Formula  Symmetry  System  Method  Volume [Å³ per atom]  measured
BAl4As3Sb2  R3m, no. 160  -  PET-OMat-S (machine-learned potential)  24.3  -
ZnNdSbO  P4/nmm, no. 129  -1.5% biaxial strain in the (001) plane  LDA  18.9  -
B4N3As  P-6m2, no. 187  -  RPBE+D3  11.7  -
zincblende cadmium telluride  F-43m, no. 216  -  r2SCAN+D3(BJ)  34.4  volume = 34.01 Å³/atom (diffraction)
1T-PtSSe  -  -  LDA  18.0  -
ordered Hf0.75Ti0.25O2  P-4m2, no. 115  at 8 GPa  PET-OMat-S (machine-learned potential)  10.5  -
HfSiC2  P63mc  -  PBEsol  13.0  -
GeNb3C3Sn  Pm  -  PBE  17.6  -
ordered Hf0.5Ti0.5Si2  F222, no. 22  -  PET-OMAD-S (machine-learned potential)  14.9  -
Co2Pt3PdSi3  Amm2  +1.5% uniaxial strain along [100]  PBEsol  13.5  -
Zn5S3Se2  I-4m2  -  AM05  20.6  -
simple cubic silicon  -  -  WC  16.0  Si (Fd-3m): volume = 20.02 Å³/atom (diffraction)
magnesium metagermanate (MgGeO3)  R32, no. 155  at 4 GPa  SevenNet-0+D3(BJ) (machine-learned potential)  9.5  MgGeO3 (C2/c) at ambient pressure: volume = 10.88 Å³/atom (293 K, diffraction)
AlScCu2O4  P-3m1, no. 164  -  PBE  11.7  -
NiCoFe2  P2/m, no. 10  -  LDA  10.2  -
ordered Ge0.3Si0.7  R3m, no. 160  -1% biaxial strain in the (0001) plane  Tersoff (force field)  20.5  -